Formula & Symmetry & Case & Method & Remark & Result & experiment \\
\hline
orthorhombic CuNiAlB$_2$ & Cmmm & 2 + 2 superlattice & DFT-PBEsol & - & computed bandgap 0.00 eV & - \\
A15 Ta$_3$Pt & - & - & TPSS & - & computed bandgap 0.00 eV & band gap = 0 eV (A15, a metal, no gap) \\
orthorhombic Mn$_2$CoNiSi$_2$ & Pmc2$_1$ & 1 + 1 superlattice & PET-OMat-S (machine-learned potential) & - & bulk modulus K 155 GPa & - \\
trigonal TaV$_5$ & P$\bar{3}$m1 & - & DFT-PBEsol & - & ΔH$_f$ 0.03 eV per atom & - \\
1T-MnSe$_2$ & - & - & DFT (LDA) & - & mean atomic volume 17.8 Å3/atom & MnSe2 (Pa-3): volume = 22.02 Å³/atom (diffraction) \\
Ti4CrMoCo2 & Pmma & 2 + 2 superlattice & DFT-r2SCAN & - & magnetization M 0.28 μB per atom & - \\
monoclinic CuAgIn$_2$Te$_4$ & Pm & 2 + 2 superlattice & PET-OMat-S (machine-learned potential) & - & ΔH$_f$ -0.24 eV per atom & - \\
orthorhombic TaNiP & Pnma & - & DFT-r2SCAN & - & D(E) averaged from about 0.4 eV below to about 0.4 eV above E$_F$ 0.308 states/eV per atom & - \\
monoclinic TaNbS & P2$_1$/m & 2 + 2 superlattice & r2SCAN+D3(BJ) & - & ρ$_{calc}$ 10.08 g cm⁻³; average distance from each atom to its closest neighbor 2.567 Å; lattice parameter a 6.636 Å; unit-cell edge length b 3.317 Å; unit-cell parameter c 9.161 Å; lattice angle β of the conventional cell 90.01 deg & - \\
tetragonal Mg$_2$RuAg & P4/mmm & - & DFT-HSE06 & - & D(E) averaged from about 0.4 eV below to about 0.4 eV above E$_F$ 0.342 states/eV per atom; polycrystalline shear modulus in the Voigt-Reuss-Hill approximation 56.16 GPa; Young's modulus (Voigt–Reuss–Hill average) 142.1 GPa; single-crystal elastic constant C11 169.4 GPa; single-crystal elastic constant C12 61.38 GPa; single-crystal elastic constant C13 74.50 GPa & - \\
rhombohedral Pt$_2$Cu$_3$Ag$_3$ & R$\bar{3}$m & 1 + 1 superlattice & PET-OMat-S (machine-learned potential) & - & mean atomic volume 15.1 Å3/atom & - \\
Cr2B3 & Cmcm & - & r2SCAN-L & - & D(E) averaged from about 0.4 eV below to about 0.4 eV above E$_F$ 0.656 states/eV per atom & - \\
Hf2Ru2SiGe & P-6m2 & 1 + 1 superlattice & AM05 & - & D(E) averaged from about 0.4 eV below to about 0.4 eV above E$_F$ 0.661 states/eV per atom & - \\
NbB2 & R-3m & - & DFT (LDA) & doubtful: it includes the strain energy of another functional's geometry & ΔH$_f$ -0.67 eV per atom & NbB2 (P6/mmm): formation enthalpy = -0.8841 eV/atom (298 K, fluorine bomb calorimetry) \\
trigonal InGaNAs & P3m1 & - & DFT-PBEsol & - & mean atomic volume 18.9 Å3/atom & - \\
orthorhombic ordered Hf$_{0.5}$Zr$_{0.5}$WSi & Fmm2 & - & DFT-HSE06 & - & mean atomic volume 16.1 Å3/atom & - \\